Calculated properties

## orthorhombic LaIrIn2 (Cmcm, orthorhombic)
SOGGA results
near-Fermi-level density of states (DOS, window half-width ≈ 0.4 eV): 0.519 states/eV per atom

## tetragonal NiCu2Al (P4/mmm, tetragonal)
PET-OMat-S (machine-learned potential) results
ΔHf: -0.30 eV per atom

## monoclinic ordered AgGaTe0.5S1.5 (C2, monoclinic)
r2SCAN meta-GGA results
mean atomic volume: 23.5 A^3/atom

## tetragonal ordered LuSi0.25Ge0.75S (I-42m, tetragonal)
MACE-MPA-0 (machine-learned potential) results
mean atomic volume: 19.2 A^3/atom

## triclinic Cd2MgZn3Se6 (P1, triclinic), in the Cd2MgZn3S6 lattice
r2SCAN meta-GGA results
min. optical phonon freq. at Γ (imag. as negative): 19.62 1/cm
mean clamped-ion dielectric constant: 5.973
zero-frequency electronic refractive index (directional average): 2.444

## ilmenite-type zinc metasilicate (R-3, rhombohedral), -0.75% strain applied along the [1-100] axis
r2SCAN meta-GGA results
min. optical phonon freq. at Γ (imag. as negative): 148.1 1/cm

## rhombohedral ordered Ge0.6Sn0.4Se0.8Te0.2 (R3m, rhombohedral)
PET-OMAD-S (machine-learned potential) results
second-order elastic constant C44: 23.98 GPa
ν (Hill average): 0.304
longitudinal acoustic velocity (polycrystalline average): 3.294 km s⁻¹
isotropic aggregate VS: 1.747 km s⁻¹
Debye temperature from elastic constants: 200.3 K

## rhombohedral cesium hexachloroantimonate (CsSbCl6) (R-3, rhombohedral), -1.2% (0001) biaxial strain
r2SCAN meta-GGA results
mean atomic volume: 30.2 A^3/atom

## trigonal Ge2P2Te5 (P-3m1, trigonal), in the Ge2As2Te5 lattice
DFT-LDA results
remark: without LO-TO splitting
highest Γ-point phonon frequency: 263 1/cm

## Ca3InO (Pm-3m)
r2SCAN meta-GGA results
lattice parameter a: 4.859 Å
density ρ: 3.635 g/cm³
nearest-neighbor distance averaged over all atoms: 2.631 Å
mean separation ⟨d⟩ between indium and its 12 closest neighbors: 3.436 Å

## LaInOSe2 (P4/nmm)
PBEsol+U results
calculated bandgap energy: 0.77 eV

## tetragonal zirconium germanate (ZrGeO4) (I4_1/a, tetragonal), +1.6% (100) biaxial strain
r2SCAN meta-GGA results
E(ε) − E(0): 6.097 meV per atom
⟨σ∥⟩ (tension positive): 5.667 GPa

## rhombohedral AuAlS2 (R-3m, rhombohedral)
DFT (PBEsol) results
hole conductivity effective mass (directional harmonic mean): 0.600 mₑ
VRH shear modulus G: 30.48 GPa
VRH-averaged elastic modulus E: 81.79 GPa
second-order elastic constant C11: 113.6 GPa
second-order elastic constant C12: 38.71 GPa

## smithsonite (zinc carbonate) (R-3c, rhombohedral)
DFT (PBEsol) results
min. optical phonon freq. at Γ (imag. as negative): 146.0 1/cm
isotropic average of the lattice thermal conductivity tensor at 300 K: 4.981 W/m·K
basal-plane (⊥ c) lattice thermal conductivity at T = 300 K: 4.880 W/m·K
lattice thermal conductivity in the c direction at 300 K: 5.184 W/m·K
average κL at 300 K (isotopically pure): 5.054 W/m·K
observed: thermal conductivity 3.31 W/(m K) (polycrystal, 99% dense, 308 K, measured on a machined disk)

## trigonal Mg4HgZnTe6 (P3m1, trigonal)
optB88-vdW results
calculated direct gap Eg,dir: 0.648 eV

## rhombohedral AlGaSnI6 (R3, rhombohedral)
PBEsol+D3(BJ) results
mean atomic volume: 35.4 A^3/atom

## h-BN (P63/mmc), +0.5% uniaxial strain along [11-20]
DD-RSH-CAM results
calculated bandgap energy: 6.58 eV
observed: unstrained BN (hexagonal, P63/mmc): band gap 6.0 eV

## indium antimonide-IV (Cmcm, orthorhombic), +2.4% strain along [001], no Poisson relaxation
DFT (PBEsol) results
remark: without LO-TO splitting
highest Γ-point phonon frequency: 135 1/cm
observed: unstrained InSb (zinc blende, F-43m): highest zone-centre phonon 180 cm⁻¹ (Raman spectroscopy)

## rhombohedral CuZn5 (R32, rhombohedral)
SevenNet-l3i5 (machine-learned potential) results
remark: doubtful: it relaxed to a cell whose proportions differ from the given one's by over 8%
VRH shear modulus G: 16.14 GPa
VRH-averaged elastic modulus E: 45.41 GPa
second-order elastic constant C11: 121.7 GPa
second-order elastic constant C12: 76.33 GPa
second-order elastic constant C13: 73.95 GPa
second-order elastic constant C33: 77.31 GPa

## rhombohedral ordered Ga0.25Al0.75N (R3m, rhombohedral), -2% (0001) biaxial strain
PBEsol on HSE06 bands+SOC results
one-third of the trace of the electron mobility tensor at 300 K: 492.7 cm²/(V s)
mean μe in the strained plane at 300 K: 462.8 cm²/(V s)
cross-plane electron mobility (normal to the strained plane, 300 K): 552.6 cm²/(V s)
Tr(μh)/3 at T = 300 K: 30.47 cm²/(V s)
μh (strain-plane average, 300 K): 45.68 cm²/(V s)
μh,⊥ (⊥ to strained plane, T = 300 K): 0.051 cm²/(V s)
observed: Ga0.25Al0.75N (alloy, P63mc): electron mobility 26 cm²/(V s) (film, doped, 5.6e+18 carriers per cm³, 295 K, Hall mobility, Hall effect)

## tetragonal ordered NbW0.25Mo0.75 (P4/mmm, tetragonal)
PET-MAD-S 1.6 (machine-learned potential) results
bulk modulus K: 152 GPa

## WGe (P4/nmm)
vdW-DF3-opt2 results
near-Fermi-level density of states (DOS, window half-width ≈ 0.2 eV): 0.202 states/eV per atom
average Fermi velocity: 4.411 10⁵ m/s

## tetragonal Pt5Au (P4/mmm, tetragonal)
r2SCAN meta-GGA results
mean atomic volume: 15.6 A^3/atom

## CoNiO3 (R-3)
HSE06 hybrid DFT results
calculated bandgap energy: 0.00 eV

## cubic MnCo2Al (Fm-3m, cubic), +0.8% (001) biaxial strain
r2SCAN+rVV10 results
near-Fermi-level density of states (DOS, window half-width ≈ 0.2 eV): 0.574 states/eV per atom
average Fermi velocity: 1.873 10⁵ m/s
spin polarization near the Fermi level: 30.90 %
maximum atom-resolved spin moment: 2.911 Bohr magnetons
E(ε) − E(0): 1.248 meV per atom
⟨σ∥⟩ (tension positive): 2.224 GPa

## tetragonal Au2AgZn (P4/mmm, tetragonal)
AM05 results
mean atomic volume: 16.0 A^3/atom

## SrMgPCl (P3m1)
r2SCAN meta-GGA results
remark: doubtful
hole conductivity effective mass (directional harmonic mean): 0.590 mₑ

## SiP (R-3m)
GW (G0W0@HSE06) results
calculated bandgap energy: 1.21 eV
observed: SiP (Cmc21): band gap 1.71 eV

## rhombohedral BaCaCuAl (R3m, rhombohedral)
HSE06 hybrid DFT results
near-Fermi-level density of states (DOS, window half-width ≈ 0.2 eV): 0.682 states/eV per atom
average Fermi velocity: 3.903 10⁵ m/s

## cubic Cs2NaInH6 (Fm-3m, cubic), under an applied pressure of 3 GPa
DFT (PBEsol) results
low-frequency dielectric constant: 9.3

## D022 NbAl3 (I4/mmm)
DFT (PBEsol) results
near-Fermi-level density of states (DOS, window half-width ≈ 0.4 eV): 0.179 states/eV per atom
highest Gamma-point phonon wavenumber of the calculated cell: 380.6 1/cm

## orthorhombic Li3RhO4 (Cmmm, orthorhombic)
revPBE0 results
maximum atom-resolved spin moment: 0.996 Bohr magnetons